Within SevenNet-l3i5 (machine-learned potential), PtZrSi₂ in Pmn2₁, #31 (remark: doubtful: it relaxed to a cell whose proportions differ from the given one's by over 8%) is found to have a ΔEf of -0.72 eV/atom.

In experiments on TiSi2 (Fddd), the formation enthalpy is -170 kJ/mol, or -0.59 eV per atom (give or take 0.029, by high-temperature calorimetry). C54 titanium disilicide was studied in PBE, where its ΔEf equals -0.56 eV/atom.

In the lab, HfO2 (phase not stated) shows a formation enthalpy of -271.1 kcal/mol (298 K). tetragonal hafnium oxide was studied in LDA, where its ΔEf equals -3.87 eV/atom.

Within PET-OMat-S+D3(BJ) (machine-learned potential), BiSb₅Se₃Te₆ in Cm, #8 is found to have a ΔEf of -0.22 eV/atom.